According to DFT-r2SCAN, BeZn3Te4 (space group P-43m) has an isotropic average of the lattice thermal conductivity tensor at 300 K of 15.57 W m⁻¹ K⁻¹ and a mean phonon thermal conductivity κph at 300 K, excluding phonon-isotope scattering of 16.57 W m⁻¹ K⁻¹. According to PET-OMAD-S (machine-learned potential), akimotoite (MgSiO3) (+1.5% [0001] uniaxial strain) has an isotropic average of the lattice thermal conductivity tensor at 300 K of 19.99 W m⁻¹ K⁻¹, a lattice contribution to the thermal conductivity normal to the c axis at 300 K of 22.11 W m⁻¹ K⁻¹, a κL along the c axis at 300 K of 15.74 W m⁻¹ K⁻¹ and a mean phonon thermal conductivity κph at 300 K, excluding phonon-isotope scattering of 20.33 W m⁻¹ K⁻¹. Measurements on unstrained MgSiO3 (enstatite, Pbca) find a thermal conductivity of 4.5 W/(m K) (298 K, average of literature measurements, mostly 20-35 C) and a thermal conductivity of 4.34 W/(m K) (293 K). According to PET-MAD-S 1.6+D3(BJ) (machine-learned potential), cubic SrCl2 has an isotropic average of the lattice thermal conductivity tensor at 300 K of 3.029 W m⁻¹ K⁻¹ and a mean phonon thermal conductivity κph at 300 K, excluding phonon-isotope scattering of 3.052 W m⁻¹ K⁻¹. As measured, it has a thermal conductivity of 2.3 W/(m K) (300 K). At the PET-MAD-S 1.6 (machine-learned potential) level, Ba2SSe (space group R3m) shows an isotropic average of the lattice thermal conductivity tensor at 300 K of 2.791 W m⁻¹ K⁻¹, a lattice contribution to the thermal conductivity normal to the c axis at 300 K of 2.717 W m⁻¹ K⁻¹, a κL along the c axis at 300 K of 2.937 W m⁻¹ K⁻¹ and a mean phonon thermal conductivity κph at 300 K, excluding phonon-isotope scattering of 2.810 W m⁻¹ K⁻¹. According to DFT-PBEsol, CdCN2 (space group R-3m) has an isotropic average of the lattice thermal conductivity tensor at 300 K of 6.314 W m⁻¹ K⁻¹, a κL along the c axis at 300 K of 7.770 W m⁻¹ K⁻¹ and a mean phonon thermal conductivity κph at 300 K, excluding phonon-isotope scattering of 6.365 W m⁻¹ K⁻¹. At the PET-MAD-S 1.6 (machine-learned potential) level, La2O3 (space group R-3) shows an isotropic average of the lattice thermal conductivity tensor at 300 K of 3.654 W m⁻¹ K⁻¹, a lattice contribution to the thermal conductivity normal to the c axis at 300 K of 4.247 W m⁻¹ K⁻¹, a κL along the c axis at 300 K of 2.470 W m⁻¹ K⁻¹ and a mean phonon thermal conductivity κph at 300 K, excluding phonon-isotope scattering of 3.655 W m⁻¹ K⁻¹. At the PET-OMAD-S (machine-learned potential) level, InAl2P3 (space group Imm2) (at 2 GPa) shows an isotropic average of the lattice thermal conductivity tensor at 300 K of 26.67 W m⁻¹ K⁻¹ and a mean phonon thermal conductivity κph at 300 K, excluding phonon-isotope scattering of 26.72 W m⁻¹ K⁻¹. According to DFT-r2SCAN, ZnSe (space group R3m) has an isotropic average of the lattice thermal conductivity tensor at 300 K of 14.03 W m⁻¹ K⁻¹, a lattice contribution to the thermal conductivity normal to the c axis at 300 K of 14.60 W m⁻¹ K⁻¹ and a mean phonon thermal conductivity κph at 300 K, excluding phonon-isotope scattering of 14.85 W m⁻¹ K⁻¹. In experiments on ZnSe (F-43m), the thermal conductivity is 19 W/(m K) (300 K) and the thermal conductivity is 18 W/(m K) (300 K, CVD material). At the DFT-PBEsol level, wurtzite MgSe (space group P6_3mc) shows an isotropic average of the lattice thermal conductivity tensor at 300 K of 15.65 W m⁻¹ K⁻¹, a lattice contribution to the thermal conductivity normal to the c axis at 300 K of 14.71 W m⁻¹ K⁻¹, a κL along the c axis at 300 K of 17.52 W m⁻¹ K⁻¹ and a mean phonon thermal conductivity κph at 300 K, excluding phonon-isotope scattering of 16.66 W m⁻¹ K⁻¹. According to PET-OMAD-S (machine-learned potential), Mg2ZnO3 (space group Cmc21) has an isotropic average of the lattice thermal conductivity tensor at 300 K of 23.58 W m⁻¹ K⁻¹ and a mean phonon thermal conductivity κph at 300 K, excluding phonon-isotope scattering of 24.99 W m⁻¹ K⁻¹. According to PET-OMAD-S (machine-learned potential), GeSi5C6 (space group Pmm2) has an isotropic average of the lattice thermal conductivity tensor at 300 K of 173.2 W m⁻¹ K⁻¹ and a mean phonon thermal conductivity κph at 300 K, excluding phonon-isotope scattering of 218.7 W m⁻¹ K⁻¹. At the PET-OMAD-S+D3(BJ) (machine-learned potential) level, InGaAl2N4 (space group R-3m) (-2% [0001] uniaxial strain) shows an isotropic average of the lattice thermal conductivity tensor at 300 K of 14.36 W m⁻¹ K⁻¹, a lattice contribution to the thermal conductivity normal to the c axis at 300 K of 15.76 W m⁻¹ K⁻¹, a κL along the c axis at 300 K of 11.56 W m⁻¹ K⁻¹ and a mean phonon thermal conductivity κph at 300 K, excluding phonon-isotope scattering of 14.42 W m⁻¹ K⁻¹. According to PET-OMat-S (machine-learned potential), GaAl2N3 (space group P-3m1) (at 12 GPa) has an isotropic average of the lattice thermal conductivity tensor at 300 K of 23.60 W m⁻¹ K⁻¹, a lattice contribution to the thermal conductivity normal to the c axis at 300 K of 25.31 W m⁻¹ K⁻¹, a κL along the c axis at 300 K of 20.18 W m⁻¹ K⁻¹ and a mean phonon thermal conductivity κph at 300 K, excluding phonon-isotope scattering of 23.87 W m⁻¹ K⁻¹.